Simulation summary

According to r2SCAN+rVV10, ordered ZnTe0.5Se0.5 (R3m) has a density of 5.55 g/cm³, an energy above competing phases of 31 meV/atom and a cohesive energy of 2.79 eV/atom. At the r²SCAN level, N10Sc9Zn (P-3m1) shows a magnetic moment of 0.00 μB/atom. According to r2SCAN+U, CrO2 (Pbcn) has a bulk modulus of 229 GPa. Measurements on CrO2 (P42/mnm) find a bulk modulus of 235 GPa (powder, high-pressure X-ray diffraction). According to r²SCAN, the (100) surface plane of BaO3 (Aea2) has a surface energy of 0.44 J/m2. At the HSE06 level, GeMgO4Zn (Imma) shows a volume of 10.2 Å³/atom. According to Boltzmann equation in r2SCAN+rVV10, Ag4Bi2O5 (Pnna) (temperature: 300) has a mean lattice thermal conductivity at 300 K by the Boltzmann equation in r2SCAN of 0.98 W/(m K), a lattice thermal conductivity in its worst direction at 300 K by the Boltzmann equation in r2SCAN of 0.84 W/(m K), a ratio of the best direction's lattice thermal conductivity to the worst's at 300 K by the Boltzmann equation in r2SCAN of 1.43, a mean width of the phonons, as a share of their frequency, in r2SCAN with dispersion forces at 300 K of 5.6 % and a share of the lattice thermal conductivity that is tunnelling between modes in r2SCAN with dispersion forces at 300 K of 41 %. According to r²SCAN, Mg13HgSi7 (R3) has a volume of 21.2 Å³/atom. At the r2SCAN with the gap of HSE06, with independent particles level, GaIn2Li3Te6 (I-42d) shows a film's extinction coefficient k at 248 nm of 1.49 and a film's refractive index n at 248 nm of 2.68.